Calculations on Ni4CoY2Si3 [P-4m2] with LDA (VWN) yield a calculated bandgap energy of 0.00 eV. Calculations on Mn2SbN [P-6m2] with HSE06 (remark: not the ground state) yield a density of states N(E) averaged over approximately EF ± 0.2 eV of 0.333 states/eV per atom, a spin polarisation in the vicinity of the Fermi level of 49.87 % and a largest atomic spin magnetic moment of 4.223 Bohr magnetons. With mTASK, we obtain for D019 GaFe3 (parallel spins) a density of states N(E) averaged over approximately EF ± 0.2 eV of 0.595 states/eV per atom, a spin polarisation in the vicinity of the Fermi level of -47.88 % and a largest atomic spin magnetic moment of 2.656 Bohr magnetons. Measurements on GaFe3 (Fm-3m) find an ordered moment of 1.5 μB (for Fe, 298 K, site A). With PBEsol, we obtain for Ti2Ca2O5 [P4/mmm] a density of states N(E) averaged over approximately EF ± 0.2 eV of 0.362 states/eV per atom, a polycrystalline shear modulus in the Voigt-Reuss-Hill approximation of 71.73 GPa, a Young's modulus (Voigt–Reuss–Hill average) of 186.0 GPa, a C11 of 331.0 GPa, a C12 of 167.7 GPa and a C13 of 69.32 GPa. Calculations on TiB2 [R-3m] with SCAN (remark: doubtful: it includes the strain energy of another functional's geometry) yield an enthalpy of formation of -0.70 eV atom⁻¹. Measurements on TiB2 (P6/mmm) find a formation enthalpy of -77.4 kcal/mol, or -1.12 eV/atom (298 K, oxygen bomb calorimetry). With PBEsol, we obtain for MnNbRh2 [P4/mmm] (remark: without LO-TO splitting) a top zone-centre optical mode of 275 cm-1. With HSE06, we obtain for Ru2Mo3 [R-3m] (remark: doubtful: it includes the strain energy of another functional's geometry) an enthalpy of formation of 0.29 eV atom⁻¹. Calculations on MnCN2 [R-3m] with r2SCAN yield a lattice parameter a of 3.321 angstrom, a unit-cell edge length c of 14.30 angstrom, a density of 3.463 g cm⁻³ and a nearest-neighbor distance averaged over all atoms of 1.483 angstrom. In experiments on MnCN2 (R-3m), a = 3.358, c = 14.347 Å (293 K, X-ray diffraction). Calculations on Nb3MoCo2Cu2 [P4mm] with OFR2 (remark: doubtful: it includes the strain energy of another functional's geometry) yield an enthalpy of formation of 0.12 eV atom⁻¹. Calculations on O [P41212] (at 6 gigapascals) with LDA (remark: doubtful: it relaxed to a cell whose proportions differ from the given one's by over 8%) yield a calculated bandgap energy of 0.00 eV. With r2SCAN, we obtain for NbTaBi2O8 [P2/c] an enthalpy of formation of -2.25 eV atom⁻¹. With HSE06, we obtain for CoPtRh3Al3 [P4mm] (remark: doubtful) a density of states N(E) averaged over approximately EF ± 0.2 eV of 0.370 states/eV per atom. With B3LYP, we obtain for ScLiO2 [R-3m] (remark: doubtful: the cell is unstable against strain in DFT) a C11 of 229.4 GPa, a C12 of 63.62 GPa, a C13 of 44.47 GPa, a C33 of 299.7 GPa and a C44 of -8.65 GPa. Calculations on V3MoS4Se4 [P3m1] with SCAN+rVV10 yield a magnetization M of 0.24 μB/atom. Calculations on Rh2CaBa3O8 [P-3m1] with PBEsol yield an enthalpy of formation of -1.83 eV atom⁻¹. With GFN1-xTB (tight binding), we obtain for InGa2Al2P5 [C2221] an E − E(I-4m2 ordering) of -38.19 meV atom⁻¹. With rev-vdW-DF2, we obtain for Sn4TaS10 [P-3m1] a density of states N(E) averaged over approximately EF ± 0.4 eV of 0.169 states/eV per atom. Calculations on CdNi6Ta [P4/mmm] (biaxially strained by -3% in the (001) plane) with r2SCAN yield a lattice parameter a of 3.556 angstrom, a unit-cell edge length c of 7.570 angstrom, a density of 11.20 g cm⁻³, a nearest-neighbor distance averaged over all atoms of 2.515 angstrom, a shortest bond length from Ni to its first coordination sphere of 2.515 angstrom and a longest Ni–neighbour distance in the first coordination sphere of 2.649 angstrom. With r2SCAN, we obtain for CO2 [Cmce] (remark: doubtful: it includes the strain energy of another functional's geometry) an enthalpy of formation of -1.39 eV atom⁻¹. Calculations on Cs3Cl2Br [P-6m2] (uniaxial strain ∥ [0001]: +1.6%) with rSCAN yield an effective mass of electrons of 0.41 mₑ. With rev-vdW-DF2, we obtain for Zr4N4AtI3 [Amm2] an E − E(Fmm2 ordering) of 0.462 meV atom⁻¹. Calculations on BaPO3 [Fm-3m] with MACE-MPA-0 (machine-learned potential) yield a lowest zone-center optical phonon frequency (negative if imaginary) of -538.1 cm-1. With r2SCAN, we obtain for ZnIrCa2O6 [C2/m] a magnetization M of 0.30 μB/atom. Calculations on BaSrGe2Se4 [P2/m] (on the lattice of BaSrSn2Se4) with optB88-vdW (remark: doubtful) yield a hole effective mass mh* harmonically averaged over directions of 0.613 mₑ.